First-principles data

SevenNet-0 (machine-learned potential) gives cubic CdO (cadmium oxide) (Fm-3m, No. 225) (biaxially strained by -0.75% in the (111) plane) a lowest optical phonon at the zone centre (negative if imaginary) of 241.1 cm⁻¹.

LDA gives hexagonal La2O3 (pressure: 8 GPa) a theoretical smallest direct gap of 3.780 eV. As measured, La2O3 (C-form, Ia-3) has an optical gap of 5.6 eV (film, onset of strong absorption, UV absorption edge).

PBEsol predicts that trigonal ordered Ge0.75Si0.25 (P3m1, No. 156) (biaxially strained by -1.5% in the (0001) plane) has a volume of 21 Å³/atom.

PBEsol predicts that hexagonal Nb2MoCN2 (P-6m2, No. 187) has a resistivity times mean free path, ρλ (in the basal plane) of 14.06 10⁻¹⁶ Ω m², a resistivity times mean free path, ρλ (along c) of 108.1 10⁻¹⁶ Ω m², a Poisson's ratio (Hill average) of 0.249, a longitudinal speed of sound in a polycrystal of 8.447 km/s, a transverse speed of sound in a polycrystal of 4.883 km/s and an elastic Debye temperature of 735.3 K.

PBEsol predicts that Ruddlesden-Popper Sr2TiO4 (I4/mmm, No. 139) (-0.5% strain applied along the [001] axis) has a lowest optical phonon at the zone centre (negative if imaginary) of 114.2 cm⁻¹, a mean lattice thermal conductivity at 300 K of 5.416 W/(m K), a lattice thermal conductivity across the c axis at 300 K of 5.698 W/(m K), a lattice thermal conductivity along the c axis at 300 K of 4.853 W/(m K) and a mean lattice thermal conductivity at 300 K with a single isotope of each element of 5.434 W/(m K). When Sr2TiO4 (I4/mmm) is measured, the thermal conductivity is 2.9 W/(m K) (film, 200 nm, along c, 295 K, time-domain thermoreflectance).

PBEsol gives rhombohedral TiSiC2 (R3m, No. 160) a bulk modulus of 191 GPa.

MACE-MPA-0 (machine-learned potential) predicts that trigonal TaSiN2 (P3m1, No. 156) has a volume of 11 Å³/atom.

PBEsol predicts that matlockite (PbFCl) (P4/nmm) has a bulk modulus of 58 GPa.

SevenNet-l3i5 (machine-learned potential) predicts that B2 CoAl (-1% strain applied along the [001] axis) has a volume of 12 Å³/atom.

optB88-vdW gives rock-salt SrS (under uniaxial strain of +2.4% in the [111] direction, other dimensions fixed) a theoretical band gap of 2.8 eV. In the lab, unstrained SrS (Fm-3m) shows a band gap of 4.1 eV (298 K).

PBEsol predicts that hexagonal HfMoN2 (hafnium molybdenum nitride) (P-6m2, No. 187) has an elastic constant C13 of 171.2 GPa, an elastic constant C33 of 654.2 GPa, an elastic constant C44 of 191.9 GPa, a Drude plasma energy (mean over directions) of 2.045 eV, a Drude plasma energy (in the basal plane) of 2.379 eV and a Drude plasma energy (along c) of 1.107 eV.

AM05 gives alpha-CsCl (Pm-3m, No. 221) a theoretical band gap of 5.2 eV. When CsCl (Pm-3m) is measured, the band gap is 8.3 eV.

HSE06@PBE gives trigonal ordered In0.5Ga0.5N (P3m1, No. 156) ((0001) plane strained biaxially by +2.4%, remaining dimensions unchanged) a theoretical smallest direct gap of 1.182 eV. As measured, In0.5Ga0.5N (alloy, wurtzite, P63mc) has a band gap of 1.75 eV (film, 295 K, optical absorption).

MACE-MPA-0 (machine-learned potential) gives hcp Cd (P63/mmc) a bulk modulus of 34 GPa. In the lab, Cd (P63/mmc) shows a bulk modulus of 46.7 GPa (hcp).

PET-OMAD-S (machine-learned potential) gives tetragonal OsO2 (osmium oxide) (P4_2/mnm, No. 136) (biaxially strained by +3% in the (001) plane) (remark: without LO-TO splitting) a top optical phonon of 612 cm-1. As measured, unstrained OsO2 (rutile, P42/mnm) has a highest zone-centre phonon of 727 cm⁻¹ (B2g, highest of Raman-active modes only, Raman scattering).

PBE predicts that D022 TaAl3 has a volume of 16 Å³/atom. Experimentally, it has a volume of 15.75 Å³/atom (293 K, diffraction).